Calculated properties

According to GGA-PBEsol, Cd3ZnS3Se (space group Amm2) has a mean atomic volume of 24.2 Å3/atom.
According to DFT-LDA, Sc2C (space group P-3m1) has a mean atomic volume of 17.0 Å3/atom.
According to GGA-PBEsol, Ta7Pd (space group Pm-3) has a mean atomic volume of 17.5 Å3/atom.
At the PBEsol+SOC level, Ru7Co (space group Fm-3m) shows a density of states within about 0.2 eV of the Fermi energy of 1.056 states/eV per atom.
At the GGA-PBEsol level, Pt2NiAgCo8 (space group P2/m) (+1% uniaxial strain along [010]) shows a net magnetic moment μ of 1.26 μB per atom.
According to HISS, Ge13SiC2 (space group Cm) (-1% uniaxial strain along [001]) has a mean atomic volume of 19.0 Å3/atom.
At the r²SCAN level, Rh7Sn3 (space group C2/m) (at 6 GPa) shows a longest Rh bond length in the first coordination shell of 2.897 angstrom and a dilatation ΔV/V of -2.659 %.
At the PET-OMat-S (machine-learned potential) level, Hf3GaC (space group Pm-3m) shows a min. optical phonon freq. at Γ (imag. as negative) of 103.9 1/cm.
According to rVV10, C6H5ClN2 (space group P-1) has a shear modulus (VRH average) of 4.20 GPa, an E_Hill of 11.55 GPa and a polycrystalline Poisson's ratio ν (Hill average) of 0.376.
According to r2SCAN+rVV10+SOC, NbS (space group P-6m2) (+2% biaxial strain in the (10-10) plane) has a computed energy band gap of 0.00 eV.
At the r2SCAN+rVV10 level, SnO (space group Pca21) shows a shear modulus (VRH average) of 17.23 GPa, an E_Hill of 40.53 GPa and a polycrystalline Poisson's ratio ν (Hill average) of 0.176.
According to RPA@r2SCAN, Ti2InSi (space group P4/mmm) has an E_form of -0.34 eV/atom.
According to r²SCAN, Sc3Sb2Se (space group Immm) has a Debye characteristic temperature from elastic data of 338.5 K.
According to revM06, anatase TiO2 (-1% uniaxial strain along [100]) has a computed energy band gap of 5.86 eV. Experiment gives unstrained TiO2 (anatase, I41/amd) a band gap of 3.2 eV.
According to TM, antiperovskite Cu4N has an E_form of 0.31 eV/atom.
At the PET-MAD-S 1.6 (machine-learned potential) level, Hf3Ir2PdGaAl2 (space group Amm2) shows a bulk modulus K of 166 GPa.